V4C3N in R-3m by DFT (r2SCAN) => shear modulus 179 GPa, Young's modulus 452 GPa
MgZr3N4 in I4/mmm by DFT (r2SCAN) => formation energy -1.81 eV per atom
ZnInPS in R3m by r²SCAN+rVV10 => volume 22.7 Å³ per atom
β-tellurium(VI) oxide by r²SCAN+rVV10 => calculated band gap 2.03 eV; vs measured: band gap 3.25 eV (VF3-type rhombohedral (phase I, beta-TeO3), powder)
Sr2AgAsTe in P63/mmc, (10-12)-oriented surface by r²SCAN+rVV10 => surface energy 0.87 J/m²
RuTaO5 in Cc by hybrid DFT (HSE06) => volume 11.3 Å³ per atom
thorutite (thorium titanate) by r²SCAN+rVV10 => density 6.12 g/cm³, energy above competing phases 10 meV/atom, cohesive energy 7.36 eV/atom; vs measured: density 6.08 g/cm³ (synthetic, solid-state reaction at 1610 C, X-ray diffraction)
OsC3O3Cl2 in P31 by DFT (r2SCAN) => magnetic moment 0.00 μB per atom
SbB7O12 in P1 by DFT (r2SCAN) => shear modulus 24 GPa, Young's modulus 57 GPa
MnOs2 in Cmcm by DFT (r2SCAN) => shear modulus 165 GPa, Young's modulus 413 GPa
LaGa5Pb in P4/nmm by DFT-PBEsol => shear modulus 22 GPa, Young's modulus 57 GPa
GeAs2O7 in Pa-3 by DFT (r2SCAN) => formation energy -1.31 eV per atom
Ac4Mg7Ge6 in C2/m, (001)-oriented surface by DFT (r2SCAN) => surface energy 0.84 J/m²
Li6TaSb17O48 in C2/m by hybrid DFT (HSE06) => formation energy -1.54 eV per atom
CaYAlO4 in Pnma by an estimate of Ce³⁺'s light (PBEsol ΔSCF and a learned potential's force constants, scaled to measurement) => estimated energy of Ce³⁺'s 5d-4f emission 2.85 eV
Sr2CaO3 in P-3m1 by hybrid DFT (HSE06) => calculated least direct gap 5.07 eV